* BN [P63/mmc]: r²SCAN clamped-ion dielectric permittivity ε(∞) 3.70, min. optical phonon freq. (Γ point) 40 cm-1, top of the phonon spectrum at Γ with the LO–TO correction applied 1618 cm-1, mean polar phonon frequency 1246 cm-1 [experiment: electronic permittivity = 4.95 (hexagonal (hBN), in the basal plane, optical measurements)]
* AuCuH$_{2}$Se$_{2}$ [P2/c]: r²SCAN clamped-ion dielectric permittivity ε(∞) 7.02
* Nd2Ti2O7 [I4/mmm]: r²SCAN clamped-ion dielectric permittivity ε(∞) 5.06, min. optical phonon freq. (Γ point) 73 cm-1, top of the phonon spectrum at Γ with the LO–TO correction applied 1044 cm-1, mean polar phonon frequency 240 cm-1
* LaRaLiCl<sub>6</sub> [P3]: r²SCAN clamped-ion dielectric permittivity ε(∞) 3.30
* Hg$_{2}$Se$_{4}$Tl$_{2}$Zn [C2/c]: r²SCAN clamped-ion dielectric permittivity ε(∞) 9.41
* Li2HfN2 [P-3m1]: r²SCAN clamped-ion dielectric permittivity ε(∞) 6.43, min. optical phonon freq. (Γ point) 192 cm-1, top of the phonon spectrum at Γ with the LO–TO correction applied 700 cm-1
* PbTa2V2O11 [R-3m]: r²SCAN clamped-ion dielectric permittivity ε(∞) 4.50, min. optical phonon freq. (Γ point) -60 cm-1, top of the phonon spectrum at Γ with the LO–TO correction applied 1056 cm-1
* Li3BO3 [P63/m]: r²SCAN clamped-ion dielectric permittivity ε(∞) 2.21
* Ca$_{3}$O$_{12}$Si$_{3}$Tb$_{2}$ [Ia$\bar{3}$d]: PBEsol clamped-ion dielectric permittivity ε(∞) 3.48, min. optical phonon freq. (Γ point) 53 cm-1, top of the phonon spectrum at Γ with the LO–TO correction applied 953 cm-1, width of the negative-permittivity region between 770 and 1250 cm⁻¹ 120 cm-1
* BrCl$_{4}$InTl$_{4}$ [R$\bar{3}$m]: r²SCAN clamped-ion dielectric permittivity ε(∞) 5.49
* zinc-blende magnesium selenide: r²SCAN clamped-ion dielectric permittivity ε(∞) 4.24 [experiment: MgSe (rock-salt, Fm-3m): electronic permittivity = 5.95]
* Al$_{2}$SrTe$_{4}$ [I422]: r²SCAN clamped-ion dielectric permittivity ε(∞) 6.60